## FeCo3PtNi3 (P-4m2)
MACE-MPA-0 (machine-learned potential) results
volume: 12 Å³/atom

## LuS$_{2}$ (P4/nmm)
PET-OMat-S (machine-learned potential) results
volume: 19 Å³/atom

## trigonal Te (P3221), +1.2% uniaxial strain along [0001]
r2SCAN+rVV10 results
volume: 34 Å³/atom
measured: unstrained Te (P3121): volume = 33.99 Å³/atom (diffraction)

## Ti4AgCu3 (Amm2)
PET-MAD-S 1.6 (machine-learned potential) results
volume: 15 Å³/atom

## Ba2BiTaO6 (P4/mmm), at 8 GPa
TPSS results
volume: 15 Å³/atom

## Cr$_{10}$In$_{2}$SnGe$_{3}$ (Fmm2)
PBE results
volume: 15 Å³/atom

## Ge3Sn (P-4m2), -1.2% uniaxial strain along [110]
PET-OMAD-S (machine-learned potential) results
volume: 26 Å³/atom

## ZrGe$_{2}$SiO$_{8}$ (Cmm2)
PBEsol results
volume: 10 Å³/atom

## Cd2SeTe (Pmmn)
rev-vdW-DF2 results
volume: 26 Å³/atom

## TaVO$_{5}$ (Pm), at a pressure of 9 GPa
LDA results
volume: 11 Å³/atom
measured: TaVO5 (Pnma) at ambient pressure: volume = 16.19 Å³/atom (diffraction)

## MnCoSb$_{2}$As$_{2}$ (Pm)
PBE results
volume: 19 Å³/atom

## Ba2RuCrO6 (I4/mmm)
PBE+U results
volume: 13 Å³/atom